## Hg₃S₂Te [I4̄m2, No. 119], at the lattice parameters of Cd₃S₂Te
PBE results
second-order elastic constant C44: 10.37 GPa
Poisson's ratio νH in the Hill approximation: 0.402
polycrystalline longitudinal sound velocity: 2.917 km/s
polycrystalline shear wave velocity: 1.184 km/s
elastic Debye temperature θD: 129.6 K

## Li2InBiS4 [C2/m]
PET-MAD-S 1.6+D3(BJ) (machine-learned potential) results
volume per atom: 19.6 A^3/atom

## K2Ca2AsSb [P4mm]
PET-OMAD-S (machine-learned potential) results
lowest Γ-point phonon frequency excluding acoustic modes (imaginary reported as negative): 46.06 1/cm

## Ba2ZrTiO6 [Fm-3m]
r²SCAN results
theoretical energy band gap: 2.92 eV
experiment: Ba2ZrTiO6 (alloy, Pm-3m): band gap = 3.3 eV (diffuse reflectance)

## VTiBa₂S₆ [P3̄m1, No. 164], uniaxial [112̄0] strain of +1.5%
PBEsol results
E_strain: 0.933 meV/atom
uniaxial stress (tension positive): 1.022 GPa

## Pb₈SeTe₇ [C2/m, No. 12], [010] axis strained by +1.6%, remaining dimensions unchanged
PBE results
remark: doubtful
directionally averaged hole effective mass (harmonic mean): 0.137 m₀

## TiTaNb2Ir8 [R3m]
r²SCAN results
DOS within ~0.4 eV of EF: 0.970 states/eV per atom

## Co3Ge2Se2 [R-3m], +1.2% uniaxial strain along [0001]
PBEsol results
volume per atom: 14.3 A^3/atom

## TaGaCa₂N₄ [P4mm, No. 99]
PBEsol results
volume per atom: 14.0 A^3/atom

## 2H-SiC [P63mc], -1% biaxial strain in the (0001) plane
GFN1-xTB (tight binding) results
volume per atom: 11.1 A^3/atom
experiment: unstrained SiC (P63mc): volume = 10.34 Å³/atom (diffraction)

## NaMnO2 [P-1], -2% biaxial strain in the (001) plane
PBE results
net magnetic moment μ: 0.00 Bohr magnetons per atom

## Ta₂O₅ [I4/mmm, No. 139]
PW91 results
volume per atom: 19.2 A^3/atom
experiment: Ta2O5 (Pmmm): volume = 12.73 Å³/atom (diffraction)